Ta8C5 (P63mc), (20-21) surface / r2SCAN / surface energy: 2.88 J/m²
La<sub>2</sub>SeS (R-3m, rhombohedral) / r2SCAN / bulk modulus: 77 GPa
(031)-oriented Pt<sub>8</sub>K<sub>2</sub>P surface (Amm2, orthorhombic) / PBEsol / surface energy: 1.28 J/m²
MoSi2P4 (R3m) / r2SCAN / magnetic moment: 0.00 μB per atom
(114)-oriented CaNaCs<sub>2</sub>H<sub>5</sub> surface (I4mm, tetragonal) / r2SCAN+rVV10 / surface energy: 0.30 J/m²
Ca3Si2O7 (Ima2) / r2SCAN / volume: 13.3 Å³ per atom; vs measured: volume = 13.29 Å³/atom (diffraction)
TcMo<sub>5</sub>Ge<sub>6</sub>Si<sub>6</sub> (P2/c, monoclinic) / r2SCAN / formation energy: -0.31 eV per atom
Al<sub>2</sub>SiS<sub>2</sub> (R-3m, rhombohedral) / r2SCAN+D4 / computed band gap: 0.65 eV
Cu2TiO3 (Fd-3m) / HSE06 / formation energy: -1.68 eV per atom
CuLaGe (P6<sub>3</sub>/mmc, hexagonal) / r2SCAN / magnetic moment: 0.00 μB per atom
Cu<sub>2</sub>GeTe<sub>3</sub> (Cc, monoclinic) / r2SCAN+rVV10 / magnetic moment: 0.00 μB per atom
GePoO4 (I41/amd) / r2SCAN / density: 7.19 g/cm³ / cohesive energy: 4.32 eV/atom
TaZr<sub>8</sub>NaC<sub>8</sub>Sb<sub>2</sub> (P3m1, trigonal), point defect V<sub>Na</sub><sup>0</sup>, Na-rich conditions / r2SCAN / formation energy: -0.11 eV
ZnB3N3Te (P-3) / r2SCAN / magnetic moment: 0.00 μB per atom
Zr<sub>4</sub>MgC<sub>2</sub>N<sub>3</sub> (Immm, orthorhombic) / r2SCAN / magnetic moment: 0.00 μB per atom
(010)-oriented Mn<sub>2</sub>W<sub>2</sub>SiB<sub>4</sub> surface (Immm, orthorhombic) / r2SCAN / work function: 4.52 eV